1. Zr3SiSe [Cmcm]: MACE-MPA-0 (machine-learned potential) lowest optical phonon at the zone centre (negative if imaginary) 59.72 cm⁻¹
2. SrCuO2 [Cmcm], at 2.5 GPa: PET-MAD-S 1.6 (machine-learned potential) lowest optical phonon at the zone centre (negative if imaginary) 79.77 cm⁻¹
3. InCuBaSi2 [I-4m2], at the lattice parameters of BaCuAlSi2: PET-OMat-S (machine-learned potential) lowest optical phonon at the zone centre (negative if imaginary) 49.85 cm⁻¹
4. Mg3CdO4 [Pmmm], -0.75% uniaxial strain along [100]: DFT (r2SCAN) lowest optical phonon at the zone centre (negative if imaginary) 126.6 cm⁻¹, mean electronic relative permittivity 3.567, long-wavelength refractive index (mean over directions) 1.889
5. Rb4I3BrF4 [Amm2], +1.5% strain along [001], no Poisson relaxation: DFT (r2SCAN) lowest optical phonon at the zone centre (negative if imaginary) 24.23 cm⁻¹, mean electronic relative permittivity 2.788, long-wavelength refractive index (mean over directions) 1.670
6. Zn2HgBeMg2Te6 [C2], strained +4.5% in shear between [100] and [010]: DFT (PBEsol) lowest optical phonon at the zone centre (negative if imaginary) 33.16 cm⁻¹
7. SC16 GaAs [Pa-3]: DFT (r2SCAN) lowest optical phonon at the zone centre (negative if imaginary) 71.64 cm⁻¹, mean lattice thermal conductivity at 300 K 14.43 W/(m K), mean lattice thermal conductivity at 300 K with a single isotope of each element 14.55 W/(m K) [lab value: GaAs (F-43m): thermal conductivity = 0.46 W/(cm K) (300 K)]
8. Ta3Sb2 [R-3m]: DFT (r2SCAN) lowest optical phonon at the zone centre (negative if imaginary) 41.32 cm⁻¹
9. V4NbZr [F-43m]: PET-OMat-S (machine-learned potential) lowest optical phonon at the zone centre (negative if imaginary) 170.7 cm⁻¹
10. YSc5N6 [P2/m]: MACE-MPA-0 (machine-learned potential) lowest optical phonon at the zone centre (negative if imaginary) 154.9 cm⁻¹
11. TaAgPtZn [I-4m2], on the lattice of TaRhPtZn: PET-OMat-S (machine-learned potential) lowest optical phonon at the zone centre (negative if imaginary) 115.4 cm⁻¹
12. Zn7S2Te5 [R3m]: Stillinger-Weber (force field) lowest optical phonon at the zone centre (negative if imaginary) 29.08 cm⁻¹
13. ZnBa2F6 [P-3m1]: DFT (r2SCAN) lowest optical phonon at the zone centre (negative if imaginary) -29.44 cm⁻¹, mean electronic relative permittivity 2.574, long-wavelength refractive index (mean over directions) 1.604, birefringence (extraordinary less ordinary index) -0.002
14. PdFe4Zr [F-43m]: DFT (PBEsol) lowest optical phonon at the zone centre (negative if imaginary) 144.3 cm⁻¹
15. Al2TiMo [P4/mmm]: DFT (r2SCAN) (remark: doubtful: differences from other cells or methods may come from unequal k-meshes, smearings or other settings) lowest optical phonon at the zone centre (negative if imaginary) 220.4 cm⁻¹
16. Ruddlesden–Popper Ti2Sr3O7, biaxially strained by +1.6% in the (001) plane, cell otherwise fixed: DFT (PBEsol) lowest optical phonon at the zone centre (negative if imaginary) -88.55 cm⁻¹, mean electronic relative permittivity 5.418, long-wavelength refractive index (mean over directions) 2.328, birefringence (extraordinary less ordinary index) -0.047 [lab value: unstrained Ti2Sr3O7 (I4/mmm): electronic permittivity = 4.7 (powder, infrared reflectivity fit)]
17. Ir6RuTi [P4/mmm]: MACE-MPA-0 (machine-learned potential) lowest optical phonon at the zone centre (negative if imaginary) 104.1 cm⁻¹
18. CoSi2 [I4/mcm], at 4.5 GPa: hybrid DFT (HSE06) lowest optical phonon at the zone centre (negative if imaginary) 204.1 cm⁻¹
19. SnCs2Cl2I2 [I4/mmm], biaxially strained by +1.6% in the (100) plane, cell otherwise fixed: DFT (r2SCAN) lowest optical phonon at the zone centre (negative if imaginary) -93.49 cm⁻¹
20. BaCaGe4Se10 [P1]: DFT (PBEsol) lowest optical phonon at the zone centre (negative if imaginary) 29.91 cm⁻¹
21. SnAg5 [R32]: DFT (PBEsol) lowest optical phonon at the zone centre (negative if imaginary) 68.38 cm⁻¹
22. L12 Ir3V, at a pressure of 6 GPa: BEEF-vdW lowest optical phonon at the zone centre (negative if imaginary) 122.8 cm⁻¹
23. Co2RuFeZr2Sc2 [I4mm], under biaxial strain of +1.2% in the (001) plane: PET-OMat-S (machine-learned potential) lowest optical phonon at the zone centre (negative if imaginary) 110.8 cm⁻¹
24. BaInPdCd [R3m]: MACE-MPA-0 (machine-learned potential) lowest optical phonon at the zone centre (negative if imaginary) 53.13 cm⁻¹